{"formula": "LuNa2GaS4", "sg": "I-4", "xc": "PET-MAD-S 1.6 (machine-learned potential)", "volume per atom [A^3/atom]": 25.8}
{"formula": "calcite CaCO3", "sg": "R-3c", "case": "at 16 GPa", "xc": "r²SCAN", "volume per atom [A^3/atom]": 10.6, "observed": "CaCO3 (R-3c) at ambient pressure: volume 12.26 Å³/atom (diffraction)"}
{"formula": "Al3Cu3Pt2", "sg": "P-62m, No. 189", "xc": "optB88-vdW", "volume per atom [A^3/atom]": 14.4}
{"formula": "TiScN2", "sg": "R-3m, No. 166", "xc": "LDA", "volume per atom [A^3/atom]": 9.9}
{"formula": "Sc2SiO5", "sg": "Cmc2_1, No. 36", "xc": "GGA-PBEsol", "volume per atom [A^3/atom]": 11.4}
{"formula": "AuZrGe2", "sg": "P4/nmm, No. 129", "xc": "MACE-MPA-0 (machine-learned potential)", "volume per atom [A^3/atom]": 18.3}
{"formula": "Al2GaInSb4", "sg": "P-4m2, No. 115", "xc": "PBEsol+D3", "volume per atom [A^3/atom]": 29.7}
{"formula": "MoCr3Nb2", "sg": "R-3m, No. 166", "xc": "r²SCAN", "volume per atom [A^3/atom]": 14.6}
{"formula": "Mg2PH", "sg": "R-3m, No. 166", "xc": "PET-MAD-S 1.6+D3(BJ) (machine-learned potential)", "volume per atom [A^3/atom]": 20.1}
{"formula": "Nb2PtNi", "sg": "Cmmm", "xc": "PET-OMat-S (machine-learned potential)", "volume per atom [A^3/atom]": 15.5}
{"formula": "HfTi2Cu3", "sg": "P-3m1", "xc": "GGA-PBEsol", "volume per atom [A^3/atom]": 14.9}
{"formula": "MgCs2H4", "sg": "I4/mmm, No. 139", "case": "uniaxially strained by -0.8% along [100]", "xc": "r²SCAN", "volume per atom [A^3/atom]": 19.5, "observed": "unstrained MgCs2H4 (Pnma): volume 23.59 Å³/atom (diffraction)"}
{"formula": "Ga2BaTe4", "sg": "Cccm, No. 66", "xc": "PET-OMat-S (machine-learned potential)", "volume per atom [A^3/atom]": 36.9}
{"formula": "ScGaAlN3", "sg": "I4mm", "case": "at 4 GPa", "xc": "GGA-PBEsol", "volume per atom [A^3/atom]": 9.6}
{"formula": "AuIrS2", "sg": "R-3m", "xc": "PET-OMat-S (machine-learned potential)", "volume per atom [A^3/atom]": 19.6}
{"formula": "HfSn2SSe5", "sg": "P3m1", "xc": "r²SCAN+D3(BJ)", "volume per atom [A^3/atom]": 25.5}